Calculations on K2TeO4 (I4/mmm) with HSE06 (remark: doubtful: it includes the strain energy of another functional's geometry) yield an E_f of -1.42 eV per atom. With MACE-MPA-0 (machine-learned potential), we obtain for Yb4P2O (I4/mmm, No. 139) a bulk modulus of 85 GPa. Calculations on nickel telluride (Ni3Te4) (R-3m, No. 166) (in the Ni3Se4 lattice) with vdW-DF2 yield a calculated energy gap of 0.00 eV. With HISS+SOC, we obtain for tungsten nitride (WN) (I4_1md, No. 109) a cell volume per atom of 9.9 A^3/atom. Experimentally, WN (P-6m2) has a volume of 10.23 Å³/atom (diffraction). With LDA, we obtain for NaNCO (R3m, No. 160) (pressurized to 12 GPa) a cell volume per atom of 10.4 A^3/atom. Experiment gives NaNCO (R3m) at ambient pressure a volume of 13.93 Å³/atom (diffraction). With PBEsol+D3, we obtain for ordered Ba0.25Ca0.75O (Pm-3m, No. 221) a bulk modulus of 104 GPa. Calculations on β-tetrathiafulvalene (C6H4S4) (pressurized to 1 GPa) with HSE06+D3(BJ) (remark: without LO-TO splitting) yield a highest-frequency Γ mode without LO–TO splitting of 3261 1/cm. With SCAN+rVV10, we obtain for PbGeBr4 (C2) a cell volume per atom of 32.4 A^3/atom.